Calculated properties

formula  symmetry  system  measured  method  remark  result
HKS  P2$_{1}$/m  (010) facet, 9.7 Å thick layer  -  DFT (PBEsol)  -  ionization energy 4.94 eV
hcp Ru  -  (10$\bar{1}$0) facet, 11.6 Å thick layer  -  DFT (r2SCAN)  -  density of states within about 0.2 eV of the Fermi level 1.126 states/eV per atom
HfVO4  Cmmm  (100) surface, 9.8 Å film  -  MACE-MPA-0 (machine-learned potential)  -  surface energy 0.53 J/m2
Al$_{5}$InN$_{6}$  Cm  -  -  DFT (PBE)  -  calculated band gap 2.79 eV
alpha-cristobalite SiO2  P43212  -  volume 14.27 Å³/atom (296 K, diffraction)  DFT-LDA  -  volume 14.1 Å³/atom
AlAs$_{2}$BIn$_{2}$Sb$_{2}$  Amm2  -  -  DFT (r2SCAN)  -  formation energy -0.02 eV/atom
ilmenite-type NiO$_{3}$Ti  -  In dopant on a Ni site, site fraction 1/8  -  DFT (r2SCAN)  not the ground state  net spin moment of the cell 13 μB; largest spin moment on one atom 1.602 μB
GeNiPtSi  -  (010)-oriented slab, approximately 12 Å thick, with Ru on the outermost Pt sites  -  DFT (r2SCAN)  -  work function 4.43 eV
SrBiS2F  P4/nmm  sheet, 1 layer  -  HSE06@PBE  -  electron affinity 4.16 eV
fluorite-type CoSi$_{2}$  -  (111) facet, 9.2 Å thick layer  -  DFT (PBE)  doubtful: it includes the strain energy of another functional's geometry  surface energy 1.58 J/m2
rock-salt SSr  -  (001) facet, 8.9 Å thick layer  -  DFT (r2SCAN)  -  electron affinity 1.80 eV
ordered In$_{0.5}$Ga$_{0.5}$S$_{0.25}$Se$_{0.75}$  Cm  -  -  DFT-LDA  doubtful: it includes the strain energy of another functional's geometry  formation energy -0.56 eV/atom
PbSe$_{5}$Sn$_{4}$  I4/mmm  (100) facet, 4.2 Å thick layer  -  HSE03  -  calculated band gap 1.58 eV
Pt$_{3}$SeTe$_{5}$  R3  -  -  SevenNet-l3i5 (machine-learned potential)  doubtful: it includes the strain energy of another functional's geometry  formation energy -0.39 eV/atom
FeMnNi  P3m1  -  -  DFT (PBEsol)  -  lattice constant a 2.428 Å; lattice constant c 5.980 Å; density 9.219 g/cm³; mean distance to the nearest neighbour 2.368 Å; shortest distance between two atoms 2.338 Å
PbTl  R$\bar{3}$m  (11$\bar{2}$0) facet, 8.6 Å thick layer  -  AM05  -  calculated band gap 0.00 eV